Simulation summary

Crystal; Space group; System; Theory; Mean atomic volume [Å3/atom]; experimental value
CaRuP; P4/nmm; -; r2SCAN+rVV10; 18; -
B2 ScIr; -; -; DFT-PBE; 17; volume 16.48 Å³/atom (diffraction)
Na3TaCl2F6; P21; -; r2SCAN+rVV10; 17; -
Ba₂SrPd₂; R3̄m; -; DFT-r2SCAN; 40; -
BaScSn; P4/nmm; -; DFT-r2SCAN; 34; -
MgGaIO6; P312; -; r2SCAN+rVV10; 11; -
BaSc₄Au₃Ge; P4/nmm; -; DFT-r2SCAN; 23; -
Ru₄AlSi₃; I4/mmm; -; DFT-r2SCAN; 12; -
SrLu11Ir12; P4/mmm; -; DFT-r2SCAN; 19; -
Er₂ScNi₂; C2/m; spin-paired calculation; DFT-r2SCAN; 20; -
KNaHg₂F₆; Pmc2₁; -; DFT-r2SCAN; 16; -
La3V2N6; I4/mmm; -; DFT-r2SCAN; 14; volume 14.01 Å³/atom (diffraction)